DFT results

1. C49 TiSi2 (Cmcm): r²SCAN (remark: without LO-TO splitting) top optical phonon 474 cm⁻¹
2. orthorhombic AgPS (Pnma), +1.2% biaxial strain in the (001) plane: PET-OMAD-S (machine-learned potential) (remark: without LO-TO splitting) top optical phonon 504 cm⁻¹
3. SrMg4 (I4/m): HSE06 (remark: without LO-TO splitting) top optical phonon 288 cm⁻¹
4. InSb (P4/nmm): vdW-DF3-opt1 (remark: without LO-TO splitting) top optical phonon 143 cm⁻¹ [measured: InSb (zincblende, F-43m): highest zone-centre phonon = 179.6 cm⁻¹ (300 K, polarized micro-Raman)]
5. tetragonal LaHgPO (P4/nmm): MACE-MPA-0 (machine-learned potential) (remark: without LO-TO splitting) top optical phonon 395 cm⁻¹
6. hexagonal magnesium boron nitride, +1.5% biaxial strain in the (0001) plane, other dimensions held: PET-MAD-S 1.6 (machine-learned potential) (remark: without LO-TO splitting) top optical phonon 1774 cm⁻¹
7. orthorhombic Cs2Pd2PtSe4 (Fmmm), -1.5% biaxial strain in the (010) plane: r²SCAN (remark: without LO-TO splitting) top optical phonon 243 cm⁻¹
8. rhombohedral Ca4Ga2Al (R-3m): SevenNet-0 (machine-learned potential) (remark: without LO-TO splitting) top optical phonon 195 cm⁻¹